Simulation summary

O₆Sn₂Zr (Pmn2₁, orthorhombic), temperature: 300 by HSE06 hybrid DFT → HSE06 BTE lattice thermal conductivity κL in the best-conducting direction at room temperature 34.95 W m-1 K-1, Tr(κL)/3 of the isotope-pure crystal at room temperature from the phonon Boltzmann equation with HSE06 26.61 W m-1 K-1, four-phonon scattering fraction for heat-carrying phonons at room temperature (BTE, HSE06) 3.0 %, cutoff MFP giving half of the total lattice thermal conductivity at room temperature by the BTE with the HSE06 hybrid functional 62.8 nm, κ_lat (a axis, 300 K, HSE06 BTE) 34.95 W m-1 K-1, κL along b at room temperature (BTE, HSE06) 20.10 W m-1 K-1
CsAgCuTaTe4 (Ama2), temperature: 300 by HSE06 hybrid DFT → HSE06 BTE lattice thermal conductivity κL in the best-conducting direction at room temperature 0.35 W m-1 K-1, Tr(κL)/3 of the isotope-pure crystal at room temperature from the phonon Boltzmann equation with HSE06 0.23 W m-1 K-1, four-phonon scattering fraction for heat-carrying phonons at room temperature (BTE, HSE06) 26.7 %, cutoff MFP giving half of the total lattice thermal conductivity at room temperature by the BTE with the HSE06 hybrid functional 6.5 nm, κ_lat (a axis, 300 K, HSE06 BTE) 0.23 W m-1 K-1, κL along b at room temperature (BTE, HSE06) 0.13 W m-1 K-1
Sc2ZrO5 (Cmcm), temperature: 300 by HSE06 hybrid DFT → HSE06 BTE lattice thermal conductivity κL in the best-conducting direction at room temperature 14.92 W m-1 K-1, Tr(κL)/3 of the isotope-pure crystal at room temperature from the phonon Boltzmann equation with HSE06 13.42 W m-1 K-1, four-phonon scattering fraction for heat-carrying phonons at room temperature (BTE, HSE06) 5.7 %, cutoff MFP giving half of the total lattice thermal conductivity at room temperature by the BTE with the HSE06 hybrid functional 67.6 nm, κ_lat (a axis, 300 K, HSE06 BTE) 14.01 W m-1 K-1, κL along b at room temperature (BTE, HSE06) 11.11 W m-1 K-1
InGaAl2N4 (P-4m2), temperature: 300 by HSE06 hybrid DFT → HSE06 BTE lattice thermal conductivity κL in the best-conducting direction at room temperature 119.97 W m-1 K-1, Tr(κL)/3 of the isotope-pure crystal at room temperature from the phonon Boltzmann equation with HSE06 99.54 W m-1 K-1, four-phonon scattering fraction for heat-carrying phonons at room temperature (BTE, HSE06) 3.0 %, cutoff MFP giving half of the total lattice thermal conductivity at room temperature by the BTE with the HSE06 hybrid functional 174.1 nm, κ_lat (a axis, 300 K, HSE06 BTE) 119.97 W m-1 K-1, κL along b at room temperature (BTE, HSE06) 119.97 W m-1 K-1
Cs2CdSnTe4 (I-42m), temperature: 300 by HSE06 hybrid DFT → HSE06 BTE lattice thermal conductivity κL in the best-conducting direction at room temperature 1.09 W m-1 K-1, Tr(κL)/3 of the isotope-pure crystal at room temperature from the phonon Boltzmann equation with HSE06 0.61 W m-1 K-1, four-phonon scattering fraction for heat-carrying phonons at room temperature (BTE, HSE06) 15.1 %, cutoff MFP giving half of the total lattice thermal conductivity at room temperature by the BTE with the HSE06 hybrid functional 8.2 nm, κ_lat (a axis, 300 K, HSE06 BTE) 0.36 W m-1 K-1, κL along b at room temperature (BTE, HSE06) 0.36 W m-1 K-1
Ga2GeO5 (P2/m) by HSE06 hybrid DFT → HSE06 BTE lattice thermal conductivity κL in the best-conducting direction at room temperature 21.85 W m-1 K-1
trigonal yttrium oxyfluoride by HSE06 hybrid DFT → HSE06 BTE lattice thermal conductivity κL in the best-conducting direction at room temperature 7.04 W m-1 K-1
zircon-type hafnium silicate, temperature: 300, grain: 20 by HSE06 hybrid DFT → HSE06 BTE lattice thermal conductivity κL in the best-conducting direction at room temperature 22.24 W m-1 K-1, Tr(κL)/3 of the isotope-pure crystal at room temperature from the phonon Boltzmann equation with HSE06 20.08 W m-1 K-1, four-phonon scattering fraction for heat-carrying phonons at room temperature (BTE, HSE06) 3.4 %, cutoff MFP giving half of the total lattice thermal conductivity at room temperature by the BTE with the HSE06 hybrid functional 82.0 nm, κ_lat (a axis, 300 K, HSE06 BTE) 18.81 W m-1 K-1, κL along b at room temperature (BTE, HSE06) 18.81 W m-1 K-1; vs lab value: thermal conductivity = 13.3 W/(m K) (polycrystal, 97.6% dense, 303 K, laser flash and hot disk)
CuO₄Pd₃ (Pmna, orthorhombic), temperature: 300 by HSE06 hybrid DFT (remark: without scattering by spins) → HSE06 BTE lattice thermal conductivity κL in the best-conducting direction at room temperature 77.53 W m-1 K-1, Tr(κL)/3 of the isotope-pure crystal at room temperature from the phonon Boltzmann equation with HSE06 81.38 W m-1 K-1, κ_lat (a axis, 300 K, HSE06 BTE) 77.53 W m-1 K-1, κL along b at room temperature (BTE, HSE06) 67.00 W m-1 K-1, lattice part of the thermal conductivity parallel to c at room temperature (Boltzmann transport theory, HSE06 hybrid DFT) 77.31 W m-1 K-1
Li₃NbO₁₂Ti₄ (R3, rhombohedral), temperature: 300 by HSE06 hybrid DFT → HSE06 BTE lattice thermal conductivity κL in the best-conducting direction at room temperature 2.01 W m-1 K-1, Tr(κL)/3 of the isotope-pure crystal at room temperature from the phonon Boltzmann equation with HSE06 1.93 W m-1 K-1, four-phonon scattering fraction for heat-carrying phonons at room temperature (BTE, HSE06) 19.2 %, cutoff MFP giving half of the total lattice thermal conductivity at room temperature by the BTE with the HSE06 hybrid functional 9.7 nm, κ_lat (a axis, 300 K, HSE06 BTE) 1.89 W m-1 K-1, κL along b at room temperature (BTE, HSE06) 1.89 W m-1 K-1
tetragonal rubidium tantalate, temperature: 300 by HSE06 hybrid DFT → HSE06 BTE lattice thermal conductivity κL in the best-conducting direction at room temperature 10.80 W m-1 K-1, Tr(κL)/3 of the isotope-pure crystal at room temperature from the phonon Boltzmann equation with HSE06 8.72 W m-1 K-1, four-phonon scattering fraction for heat-carrying phonons at room temperature (BTE, HSE06) 15.2 %, cutoff MFP giving half of the total lattice thermal conductivity at room temperature by the BTE with the HSE06 hybrid functional 8.6 nm, κ_lat (a axis, 300 K, HSE06 BTE) 10.80 W m-1 K-1, κL along b at room temperature (BTE, HSE06) 10.80 W m-1 K-1
Be₂CoCuO₄ (P3̄m1, trigonal), temperature: 300 by HSE06 hybrid DFT → HSE06 BTE lattice thermal conductivity κL in the best-conducting direction at room temperature 158.33 W m-1 K-1, Tr(κL)/3 of the isotope-pure crystal at room temperature from the phonon Boltzmann equation with HSE06 131.10 W m-1 K-1, four-phonon scattering fraction for heat-carrying phonons at room temperature (BTE, HSE06) 4.4 %, cutoff MFP giving half of the total lattice thermal conductivity at room temperature by the BTE with the HSE06 hybrid functional 85.4 nm, κ_lat (a axis, 300 K, HSE06 BTE) 158.33 W m-1 K-1, κL along b at room temperature (BTE, HSE06) 158.33 W m-1 K-1
HfHgO₈V₂ (I4̄, tetragonal), temperature: 300 by HSE06 hybrid DFT → HSE06 BTE lattice thermal conductivity κL in the best-conducting direction at room temperature 2.93 W m-1 K-1, Tr(κL)/3 of the isotope-pure crystal at room temperature from the phonon Boltzmann equation with HSE06 2.60 W m-1 K-1, four-phonon scattering fraction for heat-carrying phonons at room temperature (BTE, HSE06) 5.3 %, cutoff MFP giving half of the total lattice thermal conductivity at room temperature by the BTE with the HSE06 hybrid functional 9.0 nm, κ_lat (a axis, 300 K, HSE06 BTE) 2.93 W m-1 K-1, κL along b at room temperature (BTE, HSE06) 2.93 W m-1 K-1
BaLiN (Pca2₁, orthorhombic), temperature: 300 by HSE06 hybrid DFT → HSE06 BTE lattice thermal conductivity κL in the best-conducting direction at room temperature 4.77 W m-1 K-1, Tr(κL)/3 of the isotope-pure crystal at room temperature from the phonon Boltzmann equation with HSE06 2.77 W m-1 K-1, four-phonon scattering fraction for heat-carrying phonons at room temperature (BTE, HSE06) 8.0 %, cutoff MFP giving half of the total lattice thermal conductivity at room temperature by the BTE with the HSE06 hybrid functional 9.9 nm, κ_lat (a axis, 300 K, HSE06 BTE) 1.79 W m-1 K-1, κL along b at room temperature (BTE, HSE06) 4.77 W m-1 K-1
AlCNSi (R3m, rhombohedral), temperature: 300, grain: 20 by HSE06 hybrid DFT → HSE06 BTE lattice thermal conductivity κL in the best-conducting direction at room temperature 282.59 W m-1 K-1, Tr(κL)/3 of the isotope-pure crystal at room temperature from the phonon Boltzmann equation with HSE06 274.15 W m-1 K-1, four-phonon scattering fraction for heat-carrying phonons at room temperature (BTE, HSE06) 1.5 %, cutoff MFP giving half of the total lattice thermal conductivity at room temperature by the BTE with the HSE06 hybrid functional 240.9 nm, κ_lat (a axis, 300 K, HSE06 BTE) 282.59 W m-1 K-1, κL along b at room temperature (BTE, HSE06) 282.59 W m-1 K-1
ScCuZnP2 (P3m1), temperature: 300 by HSE06 hybrid DFT → HSE06 BTE lattice thermal conductivity κL in the best-conducting direction at room temperature 4.83 W m-1 K-1, Tr(κL)/3 of the isotope-pure crystal at room temperature from the phonon Boltzmann equation with HSE06 4.30 W m-1 K-1, four-phonon scattering fraction for heat-carrying phonons at room temperature (BTE, HSE06) 13.5 %, cutoff MFP giving half of the total lattice thermal conductivity at room temperature by the BTE with the HSE06 hybrid functional 29.2 nm, κ_lat (a axis, 300 K, HSE06 BTE) 4.83 W m-1 K-1, κL along b at room temperature (BTE, HSE06) 4.83 W m-1 K-1
CuLi₂S₄V (P4̄2m, tetragonal), temperature: 300 by HSE06 hybrid DFT → HSE06 BTE lattice thermal conductivity κL in the best-conducting direction at room temperature 10.10 W m-1 K-1, Tr(κL)/3 of the isotope-pure crystal at room temperature from the phonon Boltzmann equation with HSE06 5.49 W m-1 K-1, four-phonon scattering fraction for heat-carrying phonons at room temperature (BTE, HSE06) 21.6 %, cutoff MFP giving half of the total lattice thermal conductivity at room temperature by the BTE with the HSE06 hybrid functional 57.6 nm, κ_lat (a axis, 300 K, HSE06 BTE) 3.14 W m-1 K-1, κL along b at room temperature (BTE, HSE06) 3.14 W m-1 K-1
Al₂As₃Ga (P3m1, trigonal), temperature: 300 by HSE06 hybrid DFT → HSE06 BTE lattice thermal conductivity κL in the best-conducting direction at room temperature 50.21 W m-1 K-1, Tr(κL)/3 of the isotope-pure crystal at room temperature from the phonon Boltzmann equation with HSE06 46.64 W m-1 K-1, four-phonon scattering fraction for heat-carrying phonons at room temperature (BTE, HSE06) 10.2 %, cutoff MFP giving half of the total lattice thermal conductivity at room temperature by the BTE with the HSE06 hybrid functional 227.6 nm, κ_lat (a axis, 300 K, HSE06 BTE) 50.21 W m-1 K-1, κL along b at room temperature (BTE, HSE06) 50.21 W m-1 K-1
GeMoN₄ (R3m, rhombohedral), temperature: 300, grain: 20 by HSE06 hybrid DFT → HSE06 BTE lattice thermal conductivity κL in the best-conducting direction at room temperature 114.79 W m-1 K-1, Tr(κL)/3 of the isotope-pure crystal at room temperature from the phonon Boltzmann equation with HSE06 122.41 W m-1 K-1, four-phonon scattering fraction for heat-carrying phonons at room temperature (BTE, HSE06) 1.3 %, cutoff MFP giving half of the total lattice thermal conductivity at room temperature by the BTE with the HSE06 hybrid functional 288.8 nm, κ_lat (a axis, 300 K, HSE06 BTE) 93.47 W m-1 K-1, κL along b at room temperature (BTE, HSE06) 93.47 W m-1 K-1
KSbO3 (R-3), temperature: 300 by HSE06 hybrid DFT → HSE06 BTE lattice thermal conductivity κL in the best-conducting direction at room temperature 8.47 W m-1 K-1, Tr(κL)/3 of the isotope-pure crystal at room temperature from the phonon Boltzmann equation with HSE06 6.47 W m-1 K-1, four-phonon scattering fraction for heat-carrying phonons at room temperature (BTE, HSE06) 6.4 %, cutoff MFP giving half of the total lattice thermal conductivity at room temperature by the BTE with the HSE06 hybrid functional 36.1 nm, κ_lat (a axis, 300 K, HSE06 BTE) 8.47 W m-1 K-1, κL along b at room temperature (BTE, HSE06) 8.47 W m-1 K-1
BIrO₃ (R3̄c, rhombohedral), temperature: 300 by HSE06 hybrid DFT → HSE06 BTE lattice thermal conductivity κL in the best-conducting direction at room temperature 87.91 W m-1 K-1, Tr(κL)/3 of the isotope-pure crystal at room temperature from the phonon Boltzmann equation with HSE06 85.84 W m-1 K-1, four-phonon scattering fraction for heat-carrying phonons at room temperature (BTE, HSE06) 2.6 %, cutoff MFP giving half of the total lattice thermal conductivity at room temperature by the BTE with the HSE06 hybrid functional 195.4 nm, κ_lat (a axis, 300 K, HSE06 BTE) 87.91 W m-1 K-1, κL along b at room temperature (BTE, HSE06) 87.91 W m-1 K-1
CdIn₂P₄Sn (I4̄2m, tetragonal), temperature: 300 by HSE06 hybrid DFT → HSE06 BTE lattice thermal conductivity κL in the best-conducting direction at room temperature 31.46 W m-1 K-1, Tr(κL)/3 of the isotope-pure crystal at room temperature from the phonon Boltzmann equation with HSE06 32.28 W m-1 K-1, four-phonon scattering fraction for heat-carrying phonons at room temperature (BTE, HSE06) 16.7 %, cutoff MFP giving half of the total lattice thermal conductivity at room temperature by the BTE with the HSE06 hybrid functional 492.4 nm, κ_lat (a axis, 300 K, HSE06 BTE) 30.79 W m-1 K-1, κL along b at room temperature (BTE, HSE06) 30.79 W m-1 K-1
B₂OS₂ (P3̄m1, trigonal), temperature: 300 by HSE06+D3 → HSE06 BTE lattice thermal conductivity κL in the best-conducting direction at room temperature 72.83 W m-1 K-1, Tr(κL)/3 of the isotope-pure crystal at room temperature from the phonon Boltzmann equation with HSE06 52.05 W m-1 K-1, four-phonon scattering fraction for heat-carrying phonons at room temperature (BTE, HSE06) 9.0 %, cutoff MFP giving half of the total lattice thermal conductivity at room temperature by the BTE with the HSE06 hybrid functional 174.3 nm, κ_lat (a axis, 300 K, HSE06 BTE) 72.83 W m-1 K-1, κL along b at room temperature (BTE, HSE06) 72.83 W m-1 K-1
ordered K₁.₅Na₁.₅Ni₂O₄ (P1, triclinic), temperature: 300 by HSE06 hybrid DFT (remark: without scattering by spins) → HSE06 BTE lattice thermal conductivity κL in the best-conducting direction at room temperature 3.01 W m-1 K-1, Tr(κL)/3 of the isotope-pure crystal at room temperature from the phonon Boltzmann equation with HSE06 1.85 W m-1 K-1, κ_lat (a axis, 300 K, HSE06 BTE) 0.97 W m-1 K-1, κL along b at room temperature (BTE, HSE06) 1.07 W m-1 K-1, lattice part of the thermal conductivity parallel to c at room temperature (Boltzmann transport theory, HSE06 hybrid DFT) 3.01 W m-1 K-1
O₁₃Pb₄Sb₂Sn₂ (C222₁, orthorhombic), temperature: 300 by HSE06 hybrid DFT → HSE06 BTE lattice thermal conductivity κL in the best-conducting direction at room temperature 1.07 W m-1 K-1, Tr(κL)/3 of the isotope-pure crystal at room temperature from the phonon Boltzmann equation with HSE06 1.05 W m-1 K-1, four-phonon scattering fraction for heat-carrying phonons at room temperature (BTE, HSE06) 23.0 %, cutoff MFP giving half of the total lattice thermal conductivity at room temperature by the BTE with the HSE06 hybrid functional 1.0 nm, κ_lat (a axis, 300 K, HSE06 BTE) 1.07 W m-1 K-1, κL along b at room temperature (BTE, HSE06) 1.01 W m-1 K-1
Rb3Ca2VMo2O12 (C2/c) by HSE06 hybrid DFT → HSE06 BTE lattice thermal conductivity κL in the best-conducting direction at room temperature 1.07 W m-1 K-1
VOF (I4/m), temperature: 300 by HSE06 hybrid DFT (remark: without scattering by spins, k-mesh untested) → HSE06 BTE lattice thermal conductivity κL in the best-conducting direction at room temperature 25.35 W m-1 K-1, Tr(κL)/3 of the isotope-pure crystal at room temperature from the phonon Boltzmann equation with HSE06 13.44 W m-1 K-1, κ_lat (a axis, 300 K, HSE06 BTE) 7.47 W m-1 K-1, κL along b at room temperature (BTE, HSE06) 7.47 W m-1 K-1, lattice part of the thermal conductivity parallel to c at room temperature (Boltzmann transport theory, HSE06 hybrid DFT) 25.35 W m-1 K-1
wurtzite magnesium sulfide (P6₃mc, hexagonal), temperature: 300 by HSE06 hybrid DFT → HSE06 BTE lattice thermal conductivity κL in the best-conducting direction at room temperature 40.59 W m-1 K-1, Tr(κL)/3 of the isotope-pure crystal at room temperature from the phonon Boltzmann equation with HSE06 41.60 W m-1 K-1, four-phonon scattering fraction for heat-carrying phonons at room temperature (BTE, HSE06) 13.9 %, cutoff MFP giving half of the total lattice thermal conductivity at room temperature by the BTE with the HSE06 hybrid functional 68.4 nm, κ_lat (a axis, 300 K, HSE06 BTE) 38.68 W m-1 K-1, κL along b at room temperature (BTE, HSE06) 38.68 W m-1 K-1
gallium monoxide (Imm2, orthorhombic), temperature: 300 by HSE06 hybrid DFT → HSE06 BTE lattice thermal conductivity κL in the best-conducting direction at room temperature 48.30 W m-1 K-1, Tr(κL)/3 of the isotope-pure crystal at room temperature from the phonon Boltzmann equation with HSE06 37.40 W m-1 K-1, four-phonon scattering fraction for heat-carrying phonons at room temperature (BTE, HSE06) 7.9 %, cutoff MFP giving half of the total lattice thermal conductivity at room temperature by the BTE with the HSE06 hybrid functional 87.1 nm, κ_lat (a axis, 300 K, HSE06 BTE) 48.30 W m-1 K-1, κL along b at room temperature (BTE, HSE06) 26.36 W m-1 K-1
GeMnO₆Sn (P312, trigonal), temperature: 300 by HSE06 hybrid DFT (remark: without scattering by spins) → HSE06 BTE lattice thermal conductivity κL in the best-conducting direction at room temperature 29.10 W m-1 K-1, Tr(κL)/3 of the isotope-pure crystal at room temperature from the phonon Boltzmann equation with HSE06 29.86 W m-1 K-1, κ_lat (a axis, 300 K, HSE06 BTE) 29.10 W m-1 K-1, κL along b at room temperature (BTE, HSE06) 29.10 W m-1 K-1, lattice part of the thermal conductivity parallel to c at room temperature (Boltzmann transport theory, HSE06 hybrid DFT) 28.45 W m-1 K-1
GeO₄V (I4₁md, tetragonal), temperature: 300 by HSE06 hybrid DFT (remark: without scattering by spins) → HSE06 BTE lattice thermal conductivity κL in the best-conducting direction at room temperature 18.30 W m-1 K-1, Tr(κL)/3 of the isotope-pure crystal at room temperature from the phonon Boltzmann equation with HSE06 15.77 W m-1 K-1, κ_lat (a axis, 300 K, HSE06 BTE) 14.25 W m-1 K-1, κL along b at room temperature (BTE, HSE06) 14.25 W m-1 K-1, lattice part of the thermal conductivity parallel to c at room temperature (Boltzmann transport theory, HSE06 hybrid DFT) 18.30 W m-1 K-1
silicon diphosphide (Pnma, orthorhombic), temperature: 300 by HSE06 hybrid DFT → HSE06 BTE lattice thermal conductivity κL in the best-conducting direction at room temperature 75.45 W m-1 K-1, Tr(κL)/3 of the isotope-pure crystal at room temperature from the phonon Boltzmann equation with HSE06 40.25 W m-1 K-1, four-phonon scattering fraction for heat-carrying phonons at room temperature (BTE, HSE06) 6.0 %, cutoff MFP giving half of the total lattice thermal conductivity at room temperature by the BTE with the HSE06 hybrid functional 156.2 nm, κ_lat (a axis, 300 K, HSE06 BTE) 21.66 W m-1 K-1, κL along b at room temperature (BTE, HSE06) 75.45 W m-1 K-1